Formula & Space group & Theory & Remark & Result & observed \\
\hline
mercury chromium sulfide HgCr$_2$S$_4$ & Fd-3m, No. 227 & AM05 & the same as without the splitting, since it is a metal in AM05 & highest Γ phonon frequency (with NAC) 370 1/cm & - \\
Ti2Ga & P63/mmc & vdW-DF3-opt2 & - & μ$_{spin}$(Ti) 0.00 Bohr magnetons & - \\
iron aluminum oxide FeAl$_2$O$_4$ & Fd-3m, No. 227 & HSE06 & - & elastic constant C$_{33}$ 274 GPa; elastic constant C$_{44}$ 125 GPa; elastic constant C$_{66}$ 125 GPa & C44 = 133.5 GPa (single crystal, MHz ultrasonics) \\
defect stannite HgIn$_2$Te$_4$ & - & HSE06, corrected for spin-orbit coupling & - & calculated E$_g$^dir 0.91 eV & band gap = 0.9 eV (defect stannite, single crystal, 300 K, direct, E perpendicular to c, electroreflectance) \\
B2 TlBr & - & BEEF-vdW & without LO-TO splitting & maximum zone-center phonon frequency (no LO-TO splitting) 24 1/cm & zone-centre TO phonon = 43 cm⁻¹ (table mostly at 300 K) \\
K$_3$Ta$_2$AsS$_{11}$ & Cc, No. 9 & vdW-DF2 & - & formation enthalpy -0.96 eV/atom & - \\
CaZn$_2$ intermetallic & Imma, No. 74 & PBE & - & polycrystalline shear modulus G 23.6 GPa; orientation-averaged Young's modulus 60.1 GPa; isotropic Poisson ratio ν 0.274; elastic constant C$_{11}$ 99.8 GPa; elastic constant C$_{12}$ 14.1 GPa; elastic constant C$_{13}$ 33.3 GPa & - \\
zircon-type LuVO$_4$ & I4$_1$/amd, No. 141 & vdW-DF2 & - & length of lattice vector a 7.165 angstrom; cell parameter along the c axis 6.386 angstrom & a = 7.023, c = 6.231 Å (zircon, 298 K, powder XRD Rietveld) \\
tantalum chloride TaCl$_3$ & C2/m, No. 12 & BEEF-vdW & - & calculated E$_g$^dir 0.41 eV & - \\
zincblende CdSe & F-43m, No. 216 & B3LYP & - & polycrystalline shear modulus G 17.0 GPa; orientation-averaged Young's modulus 45.2 GPa; isotropic Poisson ratio ν 0.333; elastic constant C$_{11}$ 58.5 GPa; elastic constant C$_{12}$ 38.3 GPa; elastic constant C$_{13}$ 38.3 GPa & CdSe (F-43m): Young's modulus = 53 GPa (film, on GaSb (211)B substrate, nanoindentation); CdSe (P63mc): shear modulus = 15 GPa (polycrystal, 298 K), Poisson's ratio = 0.37 \\
ErPO4 & I41/amd & LAK & without LO-TO splitting & maximum zone-center phonon frequency (no LO-TO splitting) 1060 1/cm & highest zone-centre phonon = 1058 cm⁻¹ (295 K, micro-Raman) \\
Ba3MgSb2O9 & P63/mmc & PBE & - & high-frequency dielectric constant ε$_∞$ 4.00 & - \\
tetragonal SrC$_2$ & I4/mmm, No. 139 & optB88-vdW & - & formation enthalpy -0.16 eV/atom & formation enthalpy = -18 kcal/mol, or -0.26 eV/atom (298 K) \\
zincblende CdS & F-43m, No. 216 & r2SCAN+D4 & - & elastic constant C$_{33}$ 74.1 GPa; elastic constant C$_{44}$ 25.4 GPa; elastic constant C$_{66}$ 25.4 GPa & - \\
sodium magnesium fluoride NaMgF$_3$ & Pnma, No. 62 & optB86b-vdW & - & bulk elastic modulus 72 GPa & bulk modulus = 75.6 GPa (single crystal, Brillouin scattering) \\
alpha-CaB$_4$O$_7$ & - & PBE+D3 & - & length of lattice vector a 7.822 angstrom; cell parameter along the b axis 9.914 angstrom; cell parameter along the c axis 14.454 angstrom; β angle 121.35 deg & - \\